First-principles data

At the r2SCAN level, UAu2Pb intermetallic (space group I4/mmm) shows a largest atomic moment of 2.56 μB, a magnetisation of 0.00 T, a size of the spin polarisation at Fermi level of 0.0 % and a lead of parallel spins over the best other order of -35 meV per magnetic atom.

At the r2SCAN+rVV10 level, NiTaNbSe6 (space group R3m) (remark: the magnetic order is undecided) shows a largest atomic moment of 0.32 μB, a magnetisation of 0.04 T, a size of the spin polarisation at Fermi level of 27 % and a lead of parallel spins over the best other order of 0.0 meV per magnetic atom.

At the r2SCAN level, vanadium aluminum boride (VAl2B4) (space group R-3m) shows a largest atomic moment of 0.84 μB, a magnetisation of 0.00 T, a size of the spin polarisation at Fermi level of 0.0 % and a lead of parallel spins over the best other order of -40 meV per magnetic atom.

According to r2SCAN, yttrium magnesium hydride (Y4Mg4H) (space group P4/mmm) has a largest atomic moment of 0.11 μB, a magnetisation of 0.00 T, a size of the spin polarisation at Fermi level of 1 % and a lead of parallel spins over the best other order of 6.9 meV per magnetic atom.

According to r2SCAN, NpHg2Cd2 intermetallic (space group R-3m) has a largest atomic moment of 3.89 μB, a magnetisation of 0.00 T, a size of the spin polarisation at Fermi level of 0.0 % and a lead of parallel spins over the best other order of -468 meV per magnetic atom.

At the r2SCAN level, rubidium gadolinium oxide (Rb3GdO3) (space group C2/m) shows a largest atomic moment of 6.77 μB, a magnetisation of 0.00 T and a lead of parallel spins over the best other order of -1 meV per magnetic atom.

At the r2SCAN level, UPt3 (space group R-3m) shows a largest atomic moment of 1.89 μB, a magnetisation of 0.34 T, a size of the spin polarisation at Fermi level of 88 % and a lead of parallel spins over the best other order of 22 meV per magnetic atom. In the lab, UPt3 (phase not stated) shows an ordered moment of 0.02 μB (for U, weak antiferromagnetic order, low temperature).

According to r2SCAN, TiAuAl intermetallic (space group P63/mmc) has a largest atomic moment of 0.81 μB, a magnetisation of 0.00 T, a size of the spin polarisation at Fermi level of 0.0 % and a lead of parallel spins over the best other order of -13 meV per magnetic atom.

According to r2SCAN, manganese gallium aluminum germanide (Mn3GaAl5Ge) (space group Cmcm) (remark: the magnetic order is undecided) has a largest atomic moment of 3.34 μB, a magnetisation of 0.20 T, a size of the spin polarisation at Fermi level of 11 % and a lead of parallel spins over the best other order of -1 meV per magnetic atom.

At the r2SCAN level, Ti3CuC2 (space group P63/mmc) (remark: the magnetic order is undecided) shows a largest atomic moment of 0.10 μB, a magnetisation of 0.10 T, a size of the spin polarisation at Fermi level of 35 % and a lead of parallel spins over the best other order of 3 meV per magnetic atom.

According to r2SCAN, neptunium germanide (NpGe3) (space group Pm-3m) has a largest atomic moment of 3.36 μB, a magnetisation of 0.00 T, a size of the spin polarisation at Fermi level of 0.0 % and a lead of parallel spins over the best other order of -189 meV per magnetic atom.

At the r2SCAN level, LaIn (space group I4/mmm) shows a largest atomic moment of 0.16 μB, a magnetisation of 0.06 T, a size of the spin polarisation at Fermi level of 19 % and a lead of parallel spins over the best other order of 6 meV per magnetic atom.

At the r2SCAN level, yavapaiite-type BaMo(PO4)2 shows a largest atomic moment of 1.06 μB, a magnetisation of 0.00 T and a lead of parallel spins over the best other order of -5 meV per magnetic atom. Experiment gives BaMo(PO4)2 (C2/m) an ordered moment of 1.42 μB (for Mo, with a calculated covalent form factor, at 1.5 K, by neutron diffraction, on a powder).

According to r2SCAN, GdNi intermetallic (space group Cmcm) has a largest atomic moment of 7.16 μB, a magnetisation of 2.13 T, a size of the spin polarisation at Fermi level of 12 % and a lead of parallel spins over the best other order of 9 meV per magnetic atom. In experiments on it, the saturation moment per atom is 3.7 μB (bulk magnetization).

At the r2SCAN level, LiGdO2 (space group P21/m) shows a largest atomic moment of 6.84 μB, a magnetisation of 0.00 T and a lead of parallel spins over the best other order of -5.1 meV per magnetic atom.

According to r2SCAN, neptunium copper arsenide (NpCu2As2) (space group P-3m1) (remark: the magnetic order is undecided) has a largest atomic moment of 3.48 μB, a magnetisation of 0.43 T, a size of the spin polarisation at Fermi level of 9 % and a lead of parallel spins over the best other order of 0.0 meV per magnetic atom.